Calculated properties

With TM, we obtain for monoclinic Zr<sub>2</sub>TiSnTe<sub>8</sub> (#10) a theoretical band gap of 0.0 eV.
Calculations on monoclinic RhPtPd<sub>4</sub> (#12) with DFT (r2SCAN) yield a theoretical band gap of 0.0 eV.
With DFT (r2SCAN), we obtain for the (11-20) surface of Hf2AlN (R-3m) (7.9 Å film) a theoretical band gap of 0.0 eV.
With HISS, we obtain for the (001) face of monoclinic Co<sub>2</sub>Pt<sub>2</sub>Cu<sub>3</sub> (#12) (11.9-Å-thick slab) a theoretical band gap of 0.0 eV.
Calculations on tetragonal IrCo<sub>4</sub> (#139) with hybrid DFT (HSE06) yield a theoretical band gap of 0.0 eV.
With hybrid DFT (HSE06), we obtain for the (110) face of tetragonal Sc<sub>4</sub>Zr<sub>5</sub> (#139) (13.5-Å-thick slab) a theoretical band gap of 0.0 eV.
With hybrid DFT (HSE06), we obtain for the (010) face of monoclinic BaPbHgO<sub>2</sub>Br<sub>2</sub> (#8) (4.1-Å-thick slab) a theoretical band gap of 4.3 eV.
Calculations on the (11-20) face of trigonal ScPbIO<sub>6</sub> (#149) (8.1-Å-thick slab) with hybrid DFT (HSE06) yield a theoretical band gap of 3.3 eV.
With B3LYP, we obtain for monoclinic Bi<sub>4</sub>Se<sub>4</sub>TeS (#12) a theoretical band gap of 1.2 eV.
Experiment gives bulk PbO2 (β, P42/mnm) an optical gap of 1.7 eV. With SCAN, we obtain for the (001) face of β-lead dioxide (6.8-Å-thick slab) a theoretical band gap of 0.2 eV.
Calculations on monoclinic Si<sub>2</sub>S (#11) with hybrid DFT (HSE06) yield a theoretical band gap of 0.7 eV.
Calculations on monoclinic MgCd<sub>4</sub>Se<sub>2</sub>Te<sub>3</sub> (#8) with HISS yield a theoretical band gap of 1.9 eV.
Calculations on a (100) film of Ag<sub>5</sub>Al<sub>3</sub> (~9 Å slab cut parallel to {103} of the tetragonal parent structure, with Cu occupying the outermost Ag sites) with hybrid DFT (HSE06) yield a theoretical band gap of 0.0 eV.
With hybrid DFT (HSE06), we obtain for trigonal Cr<sub>2</sub>PdTe<sub>6</sub> (#162) a theoretical band gap of 0.0 eV.
With DFT (PBEsol), we obtain for the (10-10) surface of Hf2Mn3Ga (P63/mmc) (4.2 Å film) a theoretical band gap of 0.0 eV.
With DFT (r2SCAN), we obtain for Rb2PdSe2 (Immm) a theoretical band gap of 1.1 eV.
Calculations on Rh3Ni2CuAl6 (C2/m) with hybrid DFT (HSE06) yield a theoretical band gap of 0.0 eV.
With hybrid DFT (HSE06), we obtain for the (110) surface of Ca3Pd4Bi2 (C2/m) (8.4 Å film) a theoretical band gap of 0.0 eV.
With hybrid DFT (HSE06), we obtain for hexagonal Au<sub>3</sub>Ag<sub>3</sub>Al<sub>2</sub> (#189) a theoretical band gap of 0.0 eV.
Calculations on the (110) face of tetragonal Hf<sub>3</sub>Au<sub>5</sub> (#123) (12.4-Å-thick slab) with DFT (r2SCAN) yield a theoretical band gap of 0.0 eV.
Calculations on the (11-20) face of hexagonal Hf<sub>4</sub>GaAsN<sub>2</sub> (#187) (4.9-Å-thick slab) with DFT (PBEsol) yield a theoretical band gap of 0.0 eV.
With r2SCAN+rVV10, we obtain for the (010) surface of PbTiO3 (C2/m) (3.8 Å film) a theoretical band gap of 3.3 eV.
Calculations on the (11-20) surface of Sc2AsSe (R-3m) (3.8 Å film) with HISS yield a theoretical band gap of 0.0 eV.
With OFR2, we obtain for V6CrRu (P4/mmm) a theoretical band gap of 0.0 eV.
With hybrid DFT (HSE06), we obtain for the (110) surface of Sc4Ni5Zn (P4/mmm) (8.8 Å film) a theoretical band gap of 0.0 eV.
With hybrid DFT (HSE06), we obtain for the (110) face of tetragonal Sc<sub>3</sub>AgIn<sub>2</sub> (#123) (9.5-Å-thick slab) a theoretical band gap of 0.0 eV.
Calculations on monoclinic CoAu<sub>5</sub>In<sub>4</sub> (#8) with hybrid DFT (HSE06) yield a theoretical band gap of 0.0 eV.
Calculations on the (100) face of orthorhombic La<sub>2</sub>Ni<sub>2</sub>Ga (#65) (3.9-Å-thick slab) with hybrid DFT (HSE06) yield a theoretical band gap of 0.0 eV.
Calculations on the (110) face of tetragonal W<sub>5</sub>Mo<sub>3</sub> (#123) (11.1-Å-thick slab) with hybrid DFT (HSE06) yield a theoretical band gap of 0.0 eV.
With DFT (PBEsol), we obtain for the (001) surface of BiGaO3 (P21/c) (11.3 Å film) a theoretical band gap of 3.0 eV.
Experiment gives bulk BaMgF4 (Cmc21) an optical gap of 9.5 eV (absorption onset from transmission and excitation spectra). With hybrid DFT (HSE06), we obtain for the (010) face of orthorhombic BaMgF<sub>4</sub> (barium magnesium fluoride) (#36) (21.9-Å-thick slab) a theoretical band gap of 8.6 eV.
With HISS, we obtain for the (100) face of tetragonal BaCrS<sub>2</sub> (#129) (4.5-Å-thick slab) (remark: doubtful) a theoretical band gap of 1.7 eV.